DFT results

zinc metastannate (ZnSnO3) (R32, rhombohedral)
functional: LDA+U
lowest optical phonon at the zone centre (negative if imaginary): 109.1 cm⁻¹

MnCoLuO4 (R3m, rhombohedral), -3% biaxial strain in the (0001) plane
functional: PBE
net magnetic moment: 0.97 μB per atom

AlCN2 (P63/mmc, hexagonal)
functional: PET-OMAD-S (machine-learned potential)
bulk modulus: 193 GPa

ScInN2 (R-3m), +4.5% uniaxial strain along [1-100], other dimensions held
functional: PBEsol
calculated band gap: 1.65 eV

ZrVN2 (Pmm2)
functional: PBEsol
remark: doubtful: it includes the strain energy of another functional's geometry
formation energy: -1.29 eV per atom

Sn2GeSiO8 (Pm, monoclinic)
functional: SevenNet-0+D3(BJ) (machine-learned potential)
volume: 10.5 Å³ per atom

ordered CdS0.5Se0.5 (R3m, rhombohedral)
functional: LDA
lowest optical phonon at the zone centre (negative if imaginary): 35.48 cm⁻¹

ordered Sn0.75Ge0.25S (Cm, monoclinic)
functional: PBE0
calculated smallest direct gap: 1.767 eV
experiment: Sn0.75Ge0.25S (Pnma): smallest direct gap 1.31 eV (nanostructure, diffuse reflectance)

In4YN5 (I4/m, tetragonal)
functional: PBEsol
volume: 12.9 Å³ per atom

ZrAl2 (Fddd)
functional: rSCAN
density of states within about 0.2 eV of the Fermi level: 0.747 states/eV per atom

ordered GeS0.25Se0.75 (Pm, monoclinic), +3.6% uniaxial strain along [100], other dimensions held
functional: rVV10
mean distance to the nearest neighbour: 2.572 Å
shortest distance from Se to its first shell of neighbours: 2.621 Å
longest distance from Se to its first shell of neighbours: 2.636 Å

ordered Hf0.5Zr0.5O2 (P21/c, monoclinic)
functional: PBEsol
calculated smallest direct gap: 3.733 eV